DFT results

DFT (PBE) gives orthorhombic TiPN3 in Amm2 a shear modulus (Hill average) of 62.51 GPa, a Young's modulus (Hill average) of 167.6 GPa, a Poisson's ratio (Hill average) of 0.341, a longitudinal speed of sound in a polycrystal of 9.152 km/s, a transverse speed of sound in a polycrystal of 4.500 km/s and an elastic Debye temperature of 639.8 K.
PBE+D3(BJ) gives NbWS2Se2 in P-6m2 a lattice constant a of 3.274 Å and a lattice constant c of 12.40 Å.
DFT (PBEsol) predicts that LiFe6SiGe3 in R3m has a magnetic moment of 0.83 μB per atom.
DFT (PBE) predicts that a sheet of rhombohedral GeBiSbTe4 in R3m (1L) (remark: doubtful) has an electron affinity of 4.23 eV.
DFT-LDA gives alpha-quartz silicon(IV) oxide in P3221 a formation energy of -3.15 eV per atom. In experiments on SiO2 (P3221), the formation enthalpy is -910.94 kJ/mol (alpha quartz).
DFT (PBEsol) predicts that monoclinic TaVP2 in C2 has a formation energy of -0.93 eV per atom.
DFT (PBEsol) predicts that triclinic CuZn2As2O8 in P-1 has a volume of 12.0 Å³ per atom. When CuZn2As2O8 (P-1) is measured, the volume is 12.06 Å³/atom (diffraction).
DFT (PBEsol) predicts that orthorhombic RuC2 in Pmmn has a density of states within about 0.4 eV of the Fermi level of 0.520 states/eV per atom.
DFT (PBE) predicts that a sheet of W2MoS5Se has a lattice constant a of 3.209 Å, a lattice constant b of 16.65 Å and a height between the outermost atoms of 3.315 Å.
DFT (r2SCAN) gives the (11-20) surface of TaWN2 in P-6m2 (5.8 Å film) a work function of 4.61 eV.
DFT (PBEsol) predicts that monoclinic Hf2ZrCN2 in Pm has a formation energy of -1.70 eV per atom.
PBE+U gives the (001) surface of VF2 in P42/mnm (8.2 Å film) a largest spin moment on one atom of 2.789 μB.
DFT (PBEsol) gives the (11-20) surface plane of trigonal GaInAsBi in P3m1 (thickness t = 6.5 Å) an electron affinity of 4.12 eV.
rSCAN predicts that Ni3Ag in Pm-3m (remark: doubtful: it includes the strain energy of another functional's geometry) has a formation energy of 0.26 eV per atom.
DFT (r2SCAN) predicts that the (100) surface plane of tetragonal Mo3B2 in P4/mbm (thickness t = 12.1 Å) (remark: doubtful: it includes the strain energy of another functional's geometry) has a surface energy of 3.22 J/m².
DFT (r2SCAN) gives PbCd2SeTe2 in Cm a lattice constant a of 16.50 Å, a lattice constant b of 4.559 Å, a lattice constant c of 11.21 Å, a density of 6.334 g/cm³, a mean distance to the nearest neighbour of 2.773 Å and a β of the conventional cell of 107.6 °.
MEAM (force field) predicts that the (110) surface plane of tetragonal Fe3Co2Ni in P4/mmm (thickness t = 6.1 Å) has a surface energy of 2.24 J/m².
DFT (PBEsol) gives LaCo2Ge2 in I4/mmm a lattice constant a of 4.009 Å and a lattice constant c of 10.29 Å. In experiments on it, a = 4.11, c = 10.26 Å (powder X-ray diffraction).
DFT (PBEsol) gives a neutral N vacancy in chalcopyrite MgSiN2 in I-42d (32-atom cell) a net spin moment of the cell of 0.925 μB and a largest spin moment on one atom of 0.108 μB.
PBE+D3 predicts that a neutral P_i center in hexagonal NaSnP in P63mc (simulation box of 24 atoms) (remark: doubtful: the moment doesn't fit the electron count, so bands are partly filled on this k-mesh) has a net spin moment of the cell of 0.660 μB and a largest spin moment on one atom of 0.246 μB.
PBE+D3(BJ) predicts that the (100) surface plane of tetragonal ordered In0.8Al0.2P in I-4 (thickness t = 18.5 Å) (remark: doubtful: it includes the strain energy of another functional's geometry) has a surface energy of 1.10 J/m².
DFT (PBE) predicts that a neutral V_Ta center (6-fold site) in monoclinic LaAlTa2O8 in C2 (simulation box of 36 atoms) (remark: doubtful: the cell isn't fully relaxed) has a net spin moment of the cell of 0.999 μB and a largest spin moment on one atom of 0.130 μB.
PBE+D4 predicts that a sheet of BiSbS2I2 in Pmn21 (2 layers) has an ionization energy of 5.54 eV.
MACE-MPA-0 (machine-learned potential) gives the (11-20) surface plane of hexagonal ordered Mg0.5Zn0.5O in P-6m2 (thickness t = 7.0 Å) a surface energy of 1.03 J/m².